Computed values

HSE06 hybrid DFT gives Gd2Mn2O7 [C2/m] (-1.2% uniaxial strain along [100]) a net spin moment of 1.8 μ_B/atom. WC predicts that FeNi [#221] has a net spin moment of 1.7 μ_B/atom. In the lab, Fe0.5Ni0.5 (alloy, Fm-3m) shows a saturation moment per atom of 1.65 μB (magnetisation). DFT (PBEsol) predicts that L10 CoPt (+4.5% isotropic strain within the (001) plane) has a net spin moment of 1.2 μ_B/atom. As measured, unstrained CoPt (P4/mmm) has a net moment of 1.2 μB/atom. DFT (PBEsol) predicts that Mn3S2Te [#186] (in the unit cell of Mg3S2Te) has a net spin moment of 2.5 μ_B/atom. r2SCAN meta-GGA predicts that Co5Fe2 [#12] has a net spin moment of 2.0 μ_B/atom. DFT-LDA predicts that HfVBr6 [#162] (120° spiral spin structure) has a net spin moment of 0.0 μ_B/atom. v2-sregTM gives NiIn2S4 [I-4] a net spin moment of 0.3 μ_B/atom. HSE06 hybrid DFT predicts that Co2Pt3Ni2 [#107] (+2.4% [110] uniaxial strain) has a net spin moment of 1.0 μ_B/atom.